Computed values

[r2SCAN+D3(BJ)] hexagonal Sb2Te in P-3m1, -0.8% uniaxial strain along [1-100]: atomic volume = 32 Å³ per atom
[PBEsol] boron arsenate in F-43m, on the lattice of BNbO4 (remark: doubtful: two programs disagree under PBEsol): total (electronic + ionic) dielectric constant = 15
[r2SCAN+D3(BJ)] zirconium tin sulfide ZrSn2S6 in R-3 (remark: without LO-TO splitting): maximum zone-center phonon frequency (no LO-TO splitting) = 335 cm⁻¹
[B1WC] ordered AlP0.75Sb0.25 in Amm2, -1% uniaxial strain along [100] (remark: doubtful): calculated Eg = 1.0 eV
[optPBE-vdW] Ba2SrNAs in P4/mmm: calculated Eg = 0.0 eV
[HSE06+D3(BJ)] Ga6Se5S in Cm: directional harmonic mean hole mass ⟨1/mh*⟩⁻¹ = 0.302 m₀, shear modulus (VRH average) = 23.45 GPa, E_Hill = 58.25 GPa, max. Γ phonon freq. (computed cell) = 332.4 cm⁻¹, excess enthalpy over a mechanical mixture of R-3m GaS and R-3m GaSe = 2.535 meV per atom, Poisson's ratio (Voigt–Reuss–Hill average) = 0.242
[PBEsol] Mg4ZnS2Te2Se in Cm: atomic volume = 26 Å³ per atom
[PBEsol] B2NP in I-42d: atomic volume = 9 Å³ per atom
[LDA] rubidium barium antimonide RbBaSb in P63/mmc: atomic volume = 38 Å³ per atom
[PBEsol] SrCuPtGa2 in I-4m2: compression modulus = 75 GPa
[WC] YTeH in P63/mmc: formation energy per atom = -1.3 eV atom⁻¹
[HSE06] BaMg4Ga2Sn in P4/mmm: compression modulus = 41 GPa
[AM05] gold gallium telluride AuGaTe2 in I-42d: atomic volume = 31 Å³ per atom
[r²SCAN] cesium strontium cadmium chloride Cs2SrCdCl6 in Fm-3m: atomic volume = 32 Å³ per atom
[BLYP] K2MnCl4Br2 in I4/mmm: largest local magnetic moment (spin contribution) = 2.932 μ_B
[LAK] ordered PdIn0.5Al0.5 in P4/mmm (remark: doubtful): avg. Fermi velocity vF = 8.343 10⁵ m/s
[r²SCAN] Ga4AlNSb4 in R3m: lowest q = 0 optical phonon frequency ν_opt (minus sign if imaginary) = -98.10 cm⁻¹
[PET-OMat-S (machine-learned potential)] intermetallic CuInSn in P4/nmm: shear modulus (VRH average) = 19.37 GPa, E_Hill = 52.16 GPa, structural energy difference relative to the F-43m form = 0.84 meV per atom, Poisson's ratio (Voigt–Reuss–Hill average) = 0.346, vL (polycrystal) = 3.334 km s⁻¹, polycrystalline shear wave velocity = 1.617 km s⁻¹
[r²SCAN] intermetallic Ta4V4Al3Sn in P2/m: density of states within about 0.4 eV of the Fermi energy = 0.750 states/eV per atom, max. Γ phonon freq. (computed cell) = 515.4 cm⁻¹, excess enthalpy over a mechanical mixture of Imma TaVSn and Imma TaVAl = -13.96 meV per atom
[PBEsol] intermetallic Hf2Zr3TaCu2 in I4mm: compression modulus = 127 GPa
[r²SCAN] barium calcium tin sulfide Ba2CaSnS4 in P2/m (remark: doubtful): electron effective mass m* = 0.48 m₀
[PET-OMAD-S (machine-learned potential)] intermetallic BaPtAl6 in P4/mmm: compression modulus = 71 GPa
[PBEsol] Pb5ZnS5Te in Cm: lowest q = 0 optical phonon frequency ν_opt (minus sign if imaginary) = 26.91 cm⁻¹
[PBEsol] Cs2RbAsF6 in Fm-3m, +1.6% uniaxial strain along [110], other dimensions held: lowest q = 0 optical phonon frequency ν_opt (minus sign if imaginary) = -56.16 cm⁻¹
[optB88-vdW] 3R-niobium diselenide in R3m, -1.5% uniaxial strain along [11-20]: atomic volume = 23 Å³ per atom [observed: unstrained NbSe2 (R3m): volume = 21.62 Å³/atom (diffraction)]
[DD-r2SCANH] MgZnGeS4 in I-4, +1.2% uniaxial strain along [110]: calculated Eg = 4.1 eV
[PBEsol] HfZrTa2Si2 in Cm: electrical resistivity at 300 K = 27 μΩ·cm
[PBEsol] cesium mercury selenide Cs2HgSe in Fm-3m: electron effective mass m* = 0.28 m₀
[HSE12] calcium copper ruthenium germanide CaCuRuGe2 in I-4m2: calculated Eg = 0.0 eV
[r2SCAN+rVV10] In2Al3As3P2 in R3m, at 1.5 GPa: calculated direct band gap = 1.962 eV
[HSE06] Sr2Ca2Mg2AsP3 in Cm: atomic volume = 25 Å³ per atom
[WC] Ti3W2Ru in P4/mmm: density of states within about 0.2 eV of the Fermi energy = 1.101 states/eV per atom